Calculated properties

| compound | space group | case | lab value | functional | remark | result |
|---|---|---|---|---|---|---|
| rhombohedral Pt3CuSi6 | R-3m, no. 166 | - | - | MACE-MPA-0 (machine-learned potential) | without LO-TO splitting | highest optical phonon frequency at Γ 307 1/cm |
| Y6Ga2N | Fm-3m | - | - | r2SCAN | - | ρ_calc 5.289 g/cc; average nearest-neighbor distance ⟨dNN⟩ 2.565 Å; cell length a 9.520 Å; average distance from the Y site to its first coordination shell 2.337 Å |
| LaCrCl2F4 | I4/mmm | spins alternating (101) planes | - | PBEsol | - | maximum site-projected spin moment 2.469 Bohr magnetons; ΔE vs. ferromagnetic start -3.05 meV per Cr atom |
| tetragonal USbTe | I4/mmm, no. 139 | - | USbTe (P4/nmm): band gap = 0 eV (a metal, no gap) | MVS | - | computed band gap Eg 0.00 eV |
| Li5MnPt6 | Immm | - | - | r²SCAN+rVV10 | not the ground state | electronic density of states near the Fermi level (within about 0.4 eV) 0.390 states/eV per atom; near-EF spin polarization 7.50 %; maximum site-projected spin moment 4.067 Bohr magnetons |
| β-beryllium monoxide | - | (100) biaxial strain, ε = +3% | unstrained BeO (P42/mnm): volume = 6.97 Å³/atom (diffraction) | HSE06 | - | atomic volume 7.4 Å3/atom |
| Cr2B3 | Cmcm | - | - | PBEsol+DMFT | - | maximum dynamically screened moment of a d shell in the paramagnetic state 0.381 Bohr magnetons; maximum short-time (τ = 0) d-shell moment 1.923 Bohr magnetons; quasiparticle mass enhancement 1.331 |
| rhombohedral CrGaF6 | R-3, no. 148 | - | - | MACE-MPA-0 (machine-learned potential) | - | bulk modulus K 37 GPa |
| orthorhombic silver indium ditelluride | Amm2, no. 38 | - | - | HSE06 | - | electronic density of states near the Fermi level (within about 0.4 eV) 0.104 states/eV per atom |
| tetragonal Ti2CrIr2NiGa2 | P-4m2, no. 115 | - | - | BEEF-vdW | - | electronic density of states near the Fermi level (within about 0.2 eV) 0.559 states/eV per atom; near-EF spin polarization -25.39 %; maximum site-projected spin moment 1.649 Bohr magnetons |
| orthorhombic BaPbAl4Se4Te4 | C222, no. 21 | - | - | AM05 | - | me* 1.05 m₀ |
| Na2TlSbO4 | I-42m | - | - | PBEsol | - | wavenumber of the lowest-lying optical phonon at the Brillouin zone centre (negative if imaginary) 14.20 1/cm; average high-frequency dielectric constant 4.120; mean long-wavelength refractive index 2.030; refractive index difference ne − no -0.028 |
| Na2ZnSnS4 | I-42m | - | - | PBEsol | - | hole effective mass (harmonic mean over directions) 1.550 m₀; median of the optical transition energies 5.719 eV |
| bcc SF6 | Im-3m | at 4 GPa | - | LC-ωPBE | - | computed direct gap Eg,dir 15.44 eV |
| orthorhombic Hf3PO | Cmcm, no. 63 | - | - | PBEsol | - | computed band gap Eg 0.00 eV |
| rhombohedral Zn3Al2S5Se | R3, no. 146 | (0001) biaxial strain, ε = +3% | - | PBEsol | - | me* 0.21 m₀ |